When ErCu₂Ga₂ (space group I4/mmm) is calculated with r2SCAN meta-GGA, the width of the spectral range with hyperbolic behavior is 0.00 eV, the C* is 24, the perceptual lightness L* is 80, the redness (a*) is 6, the colour coordinate b* is 23 and the minimum principal-axis plasma energy ħω_p,min is 5.99 eV.

When ZnBeO₂ (space group Pna2₁) is calculated with HSE06 with spin-orbit coupling where it matters, over all directions, the me* is 0.41 mₑ.

When LiSr₂ReO₆ (space group I4/m) is calculated with r2SCAN meta-GGA, the electronic contribution to the dielectric constant from r2SCAN is 4.39.

We ran r2SCAN+rVV10 on a perovskite strontium hafnium sulfide(100) slab (space group Pnma) and found that its γ_surf is 0.81 J/m².

In experiments on CoAsS (Pca21), the volume is 14.51 Å³/atom (diffraction). When CoAsS (space group P213) is calculated with r2SCAN+rVV10, the atomic volume is 14.2 Å³/atom.

When Bi₁₇W₃O₃₄ (space group P1) is calculated with r2SCAN+U+rVV10 (remark: the magnetic order is undecided), the largest site-resolved magnetic moment is 0.34 μ_B, the saturation magnetic polarisation Js is 0.01 T and the energy of the lowest non-ferromagnetic order relative to the ferromagnetic state is 0.0 meV per magnetic atom.

When ordered Hf₀.₅Zr₀.₅S₃ (space group Pm) is calculated with r2SCAN+rVV10, the ρ_calc is 4.64 g cm⁻³, the formation energy ΔEcp relative to the most competing phases is 0 meV atom⁻¹ and the cohesive energy of the solid is 5.31 eV per atom.

We ran r2SCAN meta-GGA on CuBTeSe (space group Cc) and found that its formation energy from the elements is -0.02 eV per atom.

We ran r2SCAN0 on Ca2MgO3 (space group P-3m1) and found that its magnetic moment per atom is 0.00 μ_B/atom.

We ran r2SCAN meta-GGA on PrAsO₄ (praseodymium arsenate) (space group I4₁/amd) and found that its bulk elastic modulus is 125 GPa.

Experimentally, Rh2O3 (R-3c) has an optical gap of 1.22 eV (Rh2O3-I, corundum, indirect, weak transition near 830 nm, reflectance). We ran PBE0 on Rh₂O₃ (rhodium(III) oxide) (space group R3̄c) and found that its calculated bandgap is 3.33 eV.

When Nb₃Al₂C (space group P4₁32) is calculated with r2SCAN meta-GGA, the line resistivity at 8 nm linewidth and 300 K (square cross-section, r2SCAN with any spin-orbit coupling correction) is 121.9 μΩ·cm, the electron mean free time in the Drude model at room temperature is 15.6 fs, the Ziman resistivity ρe-ph at T = 77 K (r²SCAN plus SOC correction, if any) is 7.55 μΩ·cm, the r2SCAN plasma frequency is 2.09 eV, the (1/ρ)(dρ/dT) of the phonon-limited resistivity at room temperature in r2SCAN with any SOC correction is 0.399 % per K and the resistivity along the most resistive direction divided by that along the least resistive (r²SCAN, any spin-orbit correction included) is 1.00.